MoReTe₄ (space group P6̄m2), pressurized to 4 GPa
functional: optB88-vdW
density of states within about 0.2 eV of the Fermi energy: 0.640 states/eV per atom

AgIn (space group P4/mmm), +3.6% biaxial strain in the (001) plane, other dimensions held
functional: LDA
lowest zone-centre optic mode frequency (negative when imaginary): 65.20 1/cm

ordered In₁.₅Al₀.₅O₃ (space group R3)
functional: HSE
calculated energy gap: 3.10 eV

W₂RuPt (space group Pmm2)
functional: rSCAN
remark: doubtful: it includes the strain energy of another functional's geometry
enthalpy of formation: -0.08 eV per atom

ZrSi₄C₅ (space group P3m1)
functional: GGA-PBEsol
hole eff. mass (directional harmonic avg.): 0.433 m_0

copper(I) aluminate (CuAlO₂) (space group P4mm)
functional: GGA-PBEsol
density of states within about 0.2 eV of the Fermi energy: 0.288 states/eV per atom
average Fermi velocity: 1.779 10⁵ m/s

body-centered cubic molybdenum
functional: AM05
volume: 15.3 A^3/atom
experiment: volume = 15.57 Å³/atom (diffraction)

cubic SrTiO3 (space group Pm-3m), -1.5% biaxial strain in the (111) plane
functional: GGA-PBE
hole eff. mass (directional harmonic avg.): 1.149 m_0
energy relative to the unstrained structure: 6.334 meV/atom
mean biaxial stress (tension positive): -5.608 GPa